1. orthorhombic CaCl2 (space group Pnnm), (001) surface, 6.2 Å film: HSE06 VBM depth below vacuum 7.4 eV
2. AgCu2Pt (space group Pmm2, #25), (110) slab, 4.4 Å film: PBEsol workfunction 5.1 eV
3. As2BiMg6Sb (space group Fmm2, #42): PBE bulk elastic modulus 38 GPa
4. Pd6SeTe5 (space group R32, #155): PBE (remark: doubtful: it includes the strain energy of another functional's geometry) E_form -0.2 eV/atom
5. Cd3S2Se (space group P3m1, #156), (11-20) slab, 4.3 Å film: LDA electron affinity 4.2 eV
6. TiCrB4 (space group P6/mmm), C substituting for B, 25% C: WC density of electronic states g(E) within roughly 0.4 eV on either side of the Fermi level 0.468 states/eV per atom, spin polarization P close to the Fermi level 47.94 %, total spin moment ms of the cell 2.527 μB, highest spin magnetic moment among all atomic sites 2.219 μB
7. CsSi (space group Cmcm), (001) surface, 11.7 Å film: PBEsol E_surf 0.3 J/m^2
8. NaSSeY (space group Cm, #8): PBEsol longitudinal sound speed in the polycrystalline material 4.583 km/s, S-wave velocity of the polycrystalline material 2.704 km/s, Debye temperature from elastic constants 311.4 K
9. CoFe, (110) film, about 8 Å thick: PBEsol workfunction 5.0 eV
10. GeSiAs2O (space group Cc), (010) surface, 12.7 Å film: PBEsol ⟨dNN⟩ 1.986 angstrom, slab thickness between the outermost nuclei 10.63 angstrom, shortest interatomic distance 1.643 angstrom
11. ordered ZnS0.5Se0.5 (space group R3m, #160), (11-20) slab, 3.9 Å film: PBE+D3(BJ) electron affinity 3.2 eV
12. GeSc2SeTe3 (space group Imm2, #44), (100) slab, 5.7 Å film: PBEsol E_surf 0.2 J/m^2
13. B3N2P, two-dimensional structure: CHGNet 0.3.0 (machine-learned potential) in-plane ⟨Y2D⟩ 36.69 N/m
14. Hg4SSeTe2 (space group Pm, #6): Stillinger-Weber (force field) Voigt–Reuss–Hill shear modulus 16.94 GPa, E_VRH 45.61 GPa, frequency of the highest optical mode at Γ in the computed cell 328.2 cm-1, ΔH_mix relative to Hg4SeTe3 (Pmm2) and Hg4SeS3 (Pmm2) 9.970 meV/atom, Poisson's ratio from the Hill-averaged bulk and shear moduli 0.346, longitudinal sound speed in the polycrystalline material 2.982 km/s
15. Zn2AsBr (space group R3m), (11-20) surface, 6.1 Å film: LDA VBM depth below vacuum 5.6 eV
16. beta-N4Sn3, (0001) slab, 6.9 Å film: PBEsol electron affinity 5.1 eV
17. ordered WGe0.5Si1.5 (space group Amm2, #38), (010) slab, 4.6 Å film: PBE (remark: doubtful: it includes the strain energy of another functional's geometry) E_surf 2.0 J/m^2
18. AlCuInO4 (space group R3m, #160), neutral antisite Al on the Cu sublattice (AlCu), 28-atom cell: PBEsol total spin moment ms of the cell 2 μB, highest spin magnetic moment among all atomic sites 0.463 μB
19. ordered Mg0.75Zn0.25Cl2 (space group P1, #1): PBEsol volume 28 Å^3/atom
20. NaNO2 (space group Imm2): r²SCAN lattice parameter a 3.457 angstrom, lattice parameter b 5.384 angstrom, cell length c 5.496 angstrom, mass density 2.240 g/cc, ⟨dNN⟩ 1.556 angstrom, shortest interatomic distance 1.266 angstrom [observed: a = 3.642, b = 5.375, c = 5.653 Å (diffraction, on the paper's own axes), density 2.168 g/cm³ (β, 298 K)]
21. Pd2GeSi (space group P21/m), (010) surface, 3.5 Å film: PBE density of electronic states g(E) within roughly 0.2 eV on either side of the Fermi level 0.539 states/eV per atom
22. OsSSn (space group Pmn2_1, #31), (100) slab, 6.1 Å film: PBEsol electron affinity 4.3 eV
23. ordered Sn0.25Si0.25Ge0.5 (space group R3m, #160), (11-20) slab, 4.1 Å film, hydrogen-capped: PBEsol E_surf with the bulk solid and H2 molecules as reference states 0.253 J/m^2
24. L10 FePt (space group P4/mmm, #123): PBE magnetic moment per atom 1.6 μ_B/atom [observed: net moment 1.7 μB/atom]